Q: What does non-SCC DFTB (tight binding) give for c-boron nitride (+3.6% axial strain along [111] at fixed cross-section)?
A: The computed smallest direct gap is 7.262 eV.
Experiment gives BN (hexagonal layered, P63/mmc) a smallest direct gap of 6.36 eV (film, 300 K, photocurrent excitation spectroscopy).

Task: estimate the PBEsol result for Ba4SeS2Te (space group Pmmm).
Answer: bulk modulus K 40 GPa

Q: What does LDA give for hexagonal MoPtSe<sub>4</sub> (space group No. 187)?
A: The mean atomic volume is 19.6 A^3/atom.

Task: estimate the PBEsol result for hexagonal BaCuAs (space group No. 187) (remark: without LO-TO splitting).
Answer: highest Γ-point phonon frequency 191 cm⁻¹